Within PBE+D3(BJ), GaAlPSb (P3m1) is found to have a cell volume per atom of 24.2 Å3/atom.
LiScS2 (R-3m) (ε_biax = -1% in the (0001) plane) was studied in DFT (PBE), where its cell volume per atom equals 17.8 Å3/atom.
CuAu-type MgIn (ε_biax = -2% in the (110) plane) was studied in PET-OMat-S (machine-learned potential) (remark: doubtful: it relaxed to a cell whose proportions differ from the given one's by over 8%), where its cell volume per atom equals 23.0 Å3/atom. In the lab, unstrained MgIn (P4/mmm) shows a volume of 23.03 Å³/atom (diffraction).
3R-MoSSe was studied in PBE+D3(BJ), where its cell volume per atom equals 18.4 Å3/atom.
Within DFT (PBEsol), KLiBi2O6 (R32) is found to have a cell volume per atom of 13.6 Å3/atom.
Within MACE-MPA-0+D3(BJ) (machine-learned potential), Ba2OCl2 (Cmmm) is found to have a cell volume per atom of 28.5 Å3/atom.
TaTiS2Te2 (P-6m2) was studied in r2SCAN+D3(BJ), where its cell volume per atom equals 22.8 Å3/atom.
Within PBE+D3(BJ), nantokite (CuCl) (ε_biax = +0.75% in the (110) plane) is found to have a cell volume per atom of 19.3 Å3/atom. As measured, unstrained CuCl (F-43m) has a volume of 19.90 Å³/atom (diffraction).
In6P3As2Sb (P3m1) was studied in DFT (PBE), where its cell volume per atom equals 29.0 Å3/atom.
Sn3SSe5 (R3) was studied in PBE+D3, where its cell volume per atom equals 26.7 Å3/atom.
MgZnSiGeO6 (R3) (under uniaxial strain of -0.5% in the [0001] direction) was studied in DFT (PBE), where its cell volume per atom equals 9.6 Å3/atom.
Within optB88-vdW, θ-TaN (P-6m2) (ε_biax = -3% in the (0001) plane) is found to have a cell volume per atom of 10.4 Å3/atom. In experiments on unstrained TaN (P-6m2), the volume is 10.78 Å³/atom (diffraction).